compound  symmetry  system  theory  volume [Å³ per atom]  expt.
La2Pd3Cu2  Cmcm  -  r2SCAN meta-GGA  20.2  -
CsTaS4  #2  -  HSE06 hybrid DFT  35.1  -
Tl2InTaS5  #12  -  r2SCAN meta-GGA  25.8  -
BaHf5Sn3  #139  -  r2SCAN meta-GGA  26.9  -
Ru2IrO7  Pnma  -  r²SCAN+rVV10  10.5  -
Nb3Ag5  #11  -  r2SCAN meta-GGA  17.6  -
TiCu3P2  #12  -  r²SCAN+rVV10  13.7  -
Al2C  P63/mmc  no spin  r²SCAN+rVV10  13.1  -
CdBeO2  #92  -  r2SCAN meta-GGA  10.7  -
cubic CoSe2  Pa-3  -  r²SCAN+rVV10  16.7  volume = 16.76 Å³/atom (diffraction)
Ti2Ni2In  #127  -  r2SCAN meta-GGA  14.7  -
Mn4IrCu3  #99  -  r2SCAN meta-GGA  13.2  -
Ba2Ge2Bi  #127  -  r2SCAN meta-GGA  32.5  -
Ca3IrO5  #15  -  r2SCAN meta-GGA  13.5  -
LaV3O6  #19  -  r²SCAN+U  11.6  -
CrSnF7  Imma  -  r²SCAN+U+rVV10  14.4  -
Ba2NiSbO6  #166  -  r2SCAN meta-GGA  14.0  -
Fe3O4  P2/m  -  r²SCAN+U  11.0  Fe3O4 (Fd-3m): volume = 10.58 Å³/atom (diffraction)
Mg4CoNi  F-43m  -  r2SCAN meta-GGA  17.1  -
Ti4GaB6  #65  -  DFT (PBEsol)  9.5  -
LaHfSbO6  #14  -  r²SCAN+rVV10  13.3  -
Ag4TiTe4  Ama2  -  r²SCAN+rVV10  24.9  -
La2SiO5  C2/c  -  r2SCAN meta-GGA  15.4  -
Ba3SrSc2Os2O12  Pn-3m  -  r2SCAN meta-GGA  13.4  -
Ta2ReMn  #225  -  r2SCAN meta-GGA  15.3  -
Ir3O5  #6  -  r2SCAN meta-GGA  10.9  -
Pb3S  #129  -  r²SCAN+rVV10  28.5  -
CaSnN2  #122  -  r²SCAN+rVV10  15.5  -
NiCo3S4  #164  -  r²SCAN+rVV10  14.0  -
Y4GaN5  #36  -  r2SCAN meta-GGA  14.2  -
Y2TiS5  #1  no spin  r²SCAN+rVV10  19.7  -
PbSn6GeS8  #146  -  optB88-vdW  26.4  -